When Cl8 Na1 Sn2 V1 [P2/m, no. 10] is calculated with hybrid DFT (HSE06), the magnitude of the largest V magnetic moment within atomic spheres is 1.74 μ_B.

We ran DFT (r2SCAN) on the 121Sb Mössbauer spectrum of AgSbSe2F6 [C2/c] and found that its average isomer shift relative to InSb is 9.74 mm/s.

When Bi1 O6 Pt1 Te1 [P$\bar{3}$1c, no. 163] is calculated with DFT (r2SCAN), the occupation n_6s per Bi atom is 1.8, the E$_{F}$-referenced center of mass of the occupied Bi 6s partial DOS is -10.62 eV, the occupation n_6p per Bi atom is 1.3, the E$_{F}$-referenced center of mass of the occupied Bi 6p partial DOS is -5.84 eV, the occupation n_5d per Pt atom is 7.7 and the E$_{F}$-referenced center of mass of the occupied Pt 5d partial DOS is -5.18 eV.

We ran DFT (r2SCAN) on TiNiGa [P63/mmc] and found that its average Bader volume of Ti is 10.4 Å^3, its average Bader volume of Ni is 14.9 Å^3 and its average Bader volume of Ga is 15.4 Å^3.

We ran r²SCAN with spin–orbit coupling on Bi2 Hf2 Pd1 Ru1 [I$\bar{4}$2d, no. 122] and found that its VB spin splitting is 6 meV, its linear spin-splitting coefficient for holes is 0.19 eV Å, its spin-splitting energy ΔE (CB) is 0.00 meV and its spin-splitting coefficient α for conduction electrons is 0.05 eV Å.

We ran DFT (r2SCAN) on F6 N1 Rb1 [R$\bar{3}$, no. 148] and found that its average net Bader charge per Rb atom is 0.94 e, its average net Bader charge per N atom is 1.11 e and its average net Bader charge per F atom is -0.34 e.

We ran DFT (r2SCAN) on CaPd6Au2 [P42/mnm] and found that its cell volume per atom is 16.4 Å³/atom.

When Li3 Pd1 [Fm$\bar{3}$m, no. 225] is calculated with DFT (r2SCAN), the plasma frequency is 5.74 eV, the √⟨v_F²⟩ is 8.46 ×10⁵ m/s and the product of resistivity and mean free path is 13.3 ×10⁻¹⁶ Ω m².

When Cu3 Pd2 Zn4 [C2/m, no. 12] is calculated with DFT (r2SCAN), the free-carrier plasma energy without interband screening is 7.65 eV, the minimum unscreened ħω_p over polarizations is 6.70 eV, the lowest plasmon energy is 10.51 eV, the −ε$_{1}$/ε$_{2}$ at 633 nm is 2.5, the solar absorptivity of the opaque material is 23 % and the daylight transmittance of a 10 nm film is 47 %.

When As4 Ba2 Sn2 Sr1 [C2/m, no. 12] is calculated with r²SCAN+rVV10, the Sr quadrupolar coupling magnitude is 13.9 MHz, the highest NQR transition frequency for Sr is 2.26 MHz, the EFG V$_{zz}$ (Sn) is -18.1 ×10²¹ V/m² and the EFG asymmetry (Sn) is 0.53.

We ran r²SCAN+U on Mn3 Nd1 O12 V4 [R$\bar{3}$, no. 148] and found that its M$_{tot}$ (excl. 4f) is 20.00 μB per formula unit and its magnetization μ₀M without 4f moments is 1.12 T.

When Al4 Ce1 Rh1 Si2 [P4/mmm, no. 123] is calculated with DFT (r2SCAN), the largest magnetic moment from the spin density integrated over an atomic sphere is 0.92 μ_B. As measured, Al4 Ce1 Rh1 Si2 (P4/mmm) has an ordered moment of 1.14 μB (for Ce, at 3.2 K, by neutron diffraction, on a powder).